orthorhombic S1 Ti2 Zr1 in Cmcm was studied in DFT-r2SCAN, where its ΔHf equals -1.0 eV per atom. hexagonal Al1 B1 Ba1 O4 in P-6 was studied in r2SCAN+rVV10, where its density ρ equals 4.60 g cm⁻³, its energy above the convex hull of competing phases equals 86 meV per atom and its cohesive energy per atom equals 6.46 eV per atom. tetragonal Au4 Ba1 Ce1 Ge4 in P4/mmm was studied in DFT-r2SCAN, where its ΔHf equals -0.5 eV per atom. Li4ScF7 in F-43m was studied in DFT-r2SCAN, where its volume equals 12 Å³/atom. The (111) facet of cubic Ga1 Ir1 Ti6 in Pm-3 was studied in DFT-r2SCAN, where its electron work function equals 3.6 eV. spinel zinc iron oxide in Fd-3m was studied in a test of r2SCAN's magnetic order (no splitting calculated) (remark: not an altermagnet), where its HSE06-calculated average altermagnetic (AM) splitting of opposite-spin bands equals 0.000 eV. Tl2BaTe2 in P-3m1 was studied in DFT-HSE06, where its theoretical bandgap equals 1.9 eV. Within DFT-r2SCAN, tetragonal Ag1 Al2 Au7 in I4/mmm is found to have a volume of 18 Å³/atom. Within DFT-r2SCAN, monoclinic Bi2 Ni1 Pd1 Sr1 in P2_1/m is found to have a magnetic moment per atom of 0.0 Bohr magnetons per atom. Within DFT-r2SCAN, the (102) surface of chalcopyrite ZnSnAs2 in I-42d is found to have a surface energy γ of 0.7 J/m². Within DFT-r2SCAN, perovskite strontium ferrate(IV) is found to have an orientationally averaged coefficient of linear thermal expansion αL at 300 K from fully quasiharmonic r²SCAN calculations of 17.4 10⁻⁶/K and a r²SCAN fraction of the positive part of CTE(300 K) compensated by modes with γi < 0 of 0.00 %. sarcopside iron(II) orthophosphate was studied in derived from the RPA on the spins' coupling (on r2SCAN+U's orbitals), where its energy gain of the best antiparallel spin arrangement over parallel alignment in the random phase approximation equals 7 meV per magnetic atom. The (110) facet of tetragonal Ag1 Ba2 In1 O4 in P4/mmm was studied in DFT-r2SCAN, where its surface energy γ equals 0.8 J/m². rhombohedral Fe3 Si2 in R-3m was studied in DFT-r2SCAN, where its volume equals 13 Å³/atom. pyrochlore Dy2Mo2O7 (u: 3.3, double counting: following, bands: pbesol, kelvin: 600) was studied in PBEsol+DMFT at 600 K with U = 3.3 eV, paramagnetic (remark: 4f levels left out; 4f moments left out), where its gap in the paramagnetic DMFT spectral function equals 0.0 eV, its effective mass enhancement from dynamical mean-field theory equals 3.92, its γ_DMFT per f.u. equals 125.3 mJ/(mol K²), its largest long-lived local moment along one axis in paramagnetic DMFT equals 1.65 μ_B and its largest single-axis instantaneous local moment from dynamical mean-field theory equals 2.14 μ_B. When Dy2Mo2O7 (Fd-3m) is measured, the band gap is 0.17 eV (single crystal, 10 K, optical conductivity). Within the RPA on the spins' coupling (on r2SCAN+U's orbitals), orthorhombic Mo1 Na3 O4 in Pmn2_1 is found to have an E_AFM − EFM (RPA) of -1 meV per magnetic atom.